Simulation summary

2H-SiC, -0.5% uniaxial strain along [0001]; DFT (PBEsol); hole mass (harmonic mean over directions) 0.807 m_e; energy relative to the unstrained cell 0.446 meV/atom; uniaxial stress, positive in tension -2.693 GPa; vs experiment: unstrained SiC (6H, P63mc): hole mass 1 m_e (single overall value)
Sc₂BiAlO₆ (#146), +4.5% shear strain between [11-20] and [0001]; DFT (PBE); electron effective mass 0.90 electron masses
SiO₂ (#20), -2% biaxial strain in the (001) plane; CHGNet 0.3.0 (machine-learned potential); volume 15.4 Å³ per atom; vs experiment: unstrained SiO2 (C2221): volume 15.08 Å³/atom (diffraction)
ErBi₂O₄Cl (#123); HSE06 hybrid DFT; magnetic moment 0.38 μB per atom